r2SCAN meta-GGA gives TaSiAs (space group P4/nmm, tetragonal) a volume of 16 Å³/atom. Measurements on it find a volume of 16.03 Å³/atom (diffraction).

DFT (PBEsol) predicts that the point defect Co_{Fe} in FeNi3B4 (space group Pm, monoclinic) (sublattice concentration 1/4) has a substitution energy of 0.1 eV.

DFT (PBE) predicts that a MnFe2(010) slab (space group Cmmm, orthorhombic) (6.0 Å slab) (remark: doubtful) has a magnetic moment of 1.9 μB/atom.

PET-MAD-S 1.6 (machine-learned potential) gives AlGa3Sb3Bi (space group Pmm2, orthorhombic) a transverse speed of sound in a polycrystal of 2.200 km/s and an elastic Debye temperature of 234.7 K.

DFT (PBE) predicts that Mg3Ag (space group Immm, orthorhombic) has a mean distance from Ag to its 12 nearest neighbours of 3.106 Å.

DFT (PBEsol) predicts that In2Sc2Cd2O7N (space group Cm, monoclinic) (close dopant pair) has an interaction energy of the pair (negative for attraction) of -1.950 eV.

MACE-MPA-0+D3(BJ) (machine-learned potential) predicts that WMoSe3Te (space group C2/m, monoclinic) (remark: without LO-TO splitting) has a highest zone-center phonon of 303 cm-1.

DFT (PBEsol) predicts that a (111)-oriented film of chromium (Cr) (roughly 7 Å in thickness, outermost Cr sites occupied by V) has a mean distance to the nearest neighbour of 2.327 Å, a height between the outermost atoms of 6.233 Å and a distance from a replaced site to the nearest atom of the rest of the film of 2.298 Å.

PBE+D3(BJ) gives Sn substituting for Sb (site 1 of 2) in Al6Sb4AsP (space group P2) (1 in 8) (remark: doubtful) a net spin moment of the cell of 0.206 μB and a largest spin moment on one atom of 0.083 μB.

DFT-LDA predicts that TiNbO4 (space group I-4m2, tetragonal) has a magnetic moment of 0.0 μB/atom.

DFT-LDA gives Ge substituting for Al (site 1 of 4) in Al4TeSeS2 (space group P3m1) (1 in 16) (remark: doubtful) a net spin moment of the cell of 0.000 μB and a largest spin moment on one atom of 0.000 μB.

PBE+D3(BJ) predicts that Bi4SSe5 (space group C2/m, monoclinic) has a calculated smallest direct gap of 0.148 eV.